crystal  symmetry  case  functional  volume [Å³ per atom]  measured
hexagonal Ti2InO  P63/mmc  -  r2SCAN  14.2  -
tetragonal ReAg8  I4/mmm  -  vdW-DF2  19.7  -
rhombohedral Sc4Au3In  R-3m  pressurized to 4.5 GPa  PBEsol  18.8  -
tetragonal PtCu2In  I-4m2  -  AM05  14.6  -
Ga4As3Sb  P3m1  -  SG4  24.0  -
rhombohedral CoNiGe2Si2  R-3m  -  SevenNet-0 (machine-learned potential)  14.2  -
cubic NiAu3In8  Pm-3m  -  PBEsol  22.2  -
nisbite (NiSb2)  -  -  PET-OMat-S (machine-learned potential)  21.5  volume 20.95 Å³/atom (diffraction)
orthorhombic YLuO3  Pnma  (001) plane strained biaxially by +1.5%  PET-OMAD-S+D3(BJ) (machine-learned potential)  13.3  -
Ba6NaCd2In3  Immm  +1% biaxial strain in the (010) plane  PET-OMAD-S (machine-learned potential)  37.8  -
trigonal InAl3Sb2P2  P3m1  -  MS2  26.0  -
tetragonal TaRhPtZn  I-4m2  -  optB86b-vdW  14.9  -